Computed values

formula  symmetry  system  theory  remark  result  expt.
Sc2CuGa3  P3m1, trigonal  -  GGA-PBEsol  -  compression modulus 96 GPa  -
BaRuTe  P-6m2  -  r2SCAN meta-GGA  -  ρλ along the c-axis 278.3 10⁻¹⁶ Ω m²  -
Lu2AsBi  R-3m  -1.2% biaxial strain in the (0001) plane  PBEsol+D3  -  density of states within about 0.2 eV of the Fermi energy 0.195 states/eV per atom; mean Fermi velocity ⟨v_F⟩ 6.917 10⁵ m/s  -
Sc3S2  R-3m  -  DFT-LDA  -  compression modulus 98 GPa  -
InGa2Al2As5  I-4m2, tetragonal  -3% uniaxial strain along [110]  HSE06 hybrid DFT  -  calculated minimum vertical band gap 1.378 eV; strain-induced change in total energy 5.017 meV/atom; uniaxial stress σ (positive in tension) -2.158 GPa  -
Cd2SnGeAs4  I-4, tetragonal  -  HSE06 hybrid DFT  -  calculated minimum vertical band gap 0.337 eV  -
Ra2LuBiO6  Fm-3m, cubic  -  PET-MAD-S 1.6 (machine-learned potential)  -  min. optical phonon freq. at Γ (imag. as negative) -79.36 1/cm  -
PdGaO2  R-3m, rhombohedral  -  r2SCAN meta-GGA  -  ab-plane electron-phonon resistivity at 300 K 3.820 μΩ·cm; phonon resistivity ρ_ph parallel to c at T = 300 K 78.22 μΩ·cm; electron-phonon coupling parameter 0.079; electron mean free path (EMFP) at 300 K 45.56 nm  -
HgGa4Sb4S  R3m, rhombohedral  -  GGA-PBEsol  without LO-TO splitting  top zone-centre optical mode 329 1/cm  -
SrNiZnAl2  I4mm  -  HSE06 hybrid DFT  without LO-TO splitting  top zone-centre optical mode 285 1/cm  -
Ba3OS2  P-3m1, trigonal  -  mBEEF  -  directional harmonic mean hole mass ⟨1/m_h*⟩⁻¹ 0.780 m₀  -
K2AuBi  Cmcm, orthorhombic  -  DFT-LDA  -  V/N 32.0 Å³/atom  -
AuAlSSe  I2_12_12_1, orthorhombic  -  GGA-PBEsol  without LO-TO splitting  top zone-centre optical mode 411 1/cm  -
AgInSeS  Pm, monoclinic  -  HISS  -  mixing enthalpy with respect to Pmn21 AgInS2 and Pmn21 AgInSe2 4.679 meV/atom  -
ZnGa2SnN4  I-42m, tetragonal  -  DD-r2SCANH+SOC  -  calculated E_gap 2.15 eV  -
InGa3P2Sb2  P3m1, trigonal  +3% biaxial strain in the (0001) plane  GGA-PBEsol  without LO-TO splitting  top zone-centre optical mode 332 1/cm  -
PdNi2AgIn2  Cmmm, orthorhombic  -  GGA-PBEsol  -  density of states within about 0.2 eV of the Fermi energy 0.612 states/eV per atom; Hill-averaged shear modulus G_H 41.89 GPa; E_Hill 112.2 GPa; Poisson's ratio (Voigt–Reuss–Hill average) 0.339; longitudinal wave speed c_L in a polycrystal 4.394 km/s; polycrystalline transverse sound velocity 2.170 km/s  -
fcc Pb  -  -  r2SCAN meta-GGA  -  compression modulus 44 GPa  bulk modulus = 43.4 GPa (fcc, adiabatic)
Cu5Ga  Cmmm, orthorhombic  -  r2SCAN meta-GGA  without LO-TO splitting  top zone-centre optical mode 237 1/cm  -
B2 PdCu  Pm-3m  -  SCAN+rVV10  -  ΔE_f -0.13 eV/atom  formation enthalpy = -25.3 kJ/mol
Mg3ZnO4  P3m1, trigonal  +1.5% biaxial strain in the (0001) plane, other dimensions held  GGA-PBEsol  -  strain-induced change in total energy 4.607 meV/atom; mean biaxial stress (tension positive) 4.315 GPa  -
Ga3P2As  I-4m2  on the lattice of Al3P2As  AM05  -  calculated minimum vertical band gap 1.231 eV  -
MgAgAl4  C2/m, monoclinic  +2.4% biaxial strain in the (001) plane  r2SCAN meta-GGA  -  lattice constant a 5.107 Å; unit-cell edge length b 8.885 Å; unit cell dimension c 4.908 Å; ρ 3.820 g cm⁻³; mean NN distance 2.832 Å; d_min(Al–first shell) 2.819 Å  -
FrLuTe2  P6_3/mmc, hexagonal  -  PET-MAD-S 1.6 (machine-learned potential)  without LO-TO splitting  top zone-centre optical mode 138 1/cm  -
Mg2Al3InSe8  R-3m  -  HSE06 hybrid DFT  -  ΔE_f -1.03 eV/atom  -
CsRbK2Au2Bi2  Pm, monoclinic  -  r2SCAN+D3(BJ)-ATM  doubtful: it includes the strain energy of another functional's geometry  ΔE_f -0.51 eV/atom  -
SrLaPt2As2  P-3m1, trigonal  -  r2SCAN meta-GGA  -  density of states within about 0.2 eV of the Fermi energy 0.235 states/eV per atom; directionally averaged bare plasma frequency 3.645 eV; ω_p (basal plane) 4.447 eV; free-carrier plasma energy in the c direction 0.545 eV; direction-averaged resistivity scaling figure of merit (ρ_0λ) 28.39 10⁻¹⁶ Ω m²; basal-plane ρλ 19.06 10⁻¹⁶ Ω m²  -
BaTl2S2Se2  Cccm, orthorhombic  -  GGA-PBEsol  without LO-TO splitting  top zone-centre optical mode 294 1/cm  -
PtIn2  Fm-3m  +3% shear strain between [110] and [001]  HSE06 hybrid DFT  -  density of states within about 0.2 eV of the Fermi energy 0.332 states/eV per atom; mean Fermi velocity ⟨v_F⟩ 13.09 10⁵ m/s; strain-induced change in total energy 2.828 meV/atom; shear stress 1.364 GPa  -
Ba3TiZr2O9  P-3m1, trigonal  -  MACE-MPA-0 (machine-learned potential)  -  Hill-averaged shear modulus G_H 87.01 GPa; E_Hill 219.4 GPa; elastic stiffness coefficient c11 267.9 GPa; elastic stiffness coefficient c12 95.06 GPa; elastic stiffness coefficient c13 95.65 GPa; elastic stiffness coefficient c33 265.5 GPa  -
Cs2Cu2Cl2IBr  Amm2, orthorhombic  +4.5% uniaxial strain along [001], other dimensions held  HSE06 hybrid DFT  without LO-TO splitting  top zone-centre optical mode 220 1/cm  -
KSiH3  P2_1/m, monoclinic  on the lattice of RbSiH3  r2SCAN meta-GGA  -  calculated minimum vertical band gap 2.670 eV  -